First-principles data

* Y3Mg2Al [No. 123]: SCAN electronic DOS in a window of about ±0.2 eV centered on the Fermi energy 0.856 states/eV per atom
* Tl2ZnF4 [No. 139]: B3PW91 theoretical minimum direct band gap 5.234 eV
* Pb3SnS2Te2 [No. 156], under 6 GPa pressure: HSE06 electronic DOS in a window of about ±0.2 eV centered on the Fermi energy 0.299 states/eV per atom
* SrMgO2 [P4/nmm]: PBEsol E_f -2.68 eV per atom
* HfZr2Pd [No. 123]: HSE06 electronic DOS in a window of about ±0.2 eV centered on the Fermi energy 0.762 states/eV per atom, G_Hill 46.54 GPa, Young's modulus E in the Hill approximation 123.7 GPa, c11 200.5 GPa, c12 66.35 GPa, c13 107.6 GPa
* K2CdGeS4 [No. 82]: r2SCAN low-frequency dielectric constant 10.9
* Ba2SSe [P4/mmm]: r2SCAN volume per atom 34.9 A^3/atom
* Mg2Au3Sb [P-3m1]: HISS+SOC theoretical band gap Eg 0.00 eV
* ordered Si0.5Ge0.5O2 [No. 9], +1.6% biaxial strain in (001), no Poisson relaxation: PBEsol (remark: without LO-TO splitting) ω_max(Γ) 1084 cm^-1
* Cu2TlAlSeS3 [P1]: GW (G0W0 from r2SCAN) theoretical band gap Eg 0.46 eV
* magnesium sulfide (MgS) [No. 216]: PET-MAD-S 1.6+D3(BJ) (machine-learned potential) volume per atom 22.3 A^3/atom; vs experiment: MgS (Fm-3m): volume 17.61 Å³/atom (diffraction)
* In4PN2Sb [No. 115]: HSE06 lowest zone-center optical phonon frequency (negative if imaginary) 38.00 cm^-1